GdI3·9H2O (Pmmn): theory against experiment

Volume. Calculations give 12.64 Å³/atom with r2SCAN+rVV10. In the lab it is 13.04 Å³/atom (diffraction).